We ran LDA (VWN) on PdO2 (space group P-3m1) and found that its computed smallest direct gap is 1.356 eV.
When Hg3Te2Cl2 (space group No. 199) is calculated with HSE06, the computed smallest direct gap is 3.010 eV. Experiment gives Hg3Te2Cl2 (I213) a smallest direct gap of 2.82 eV (295 K, absorption edge).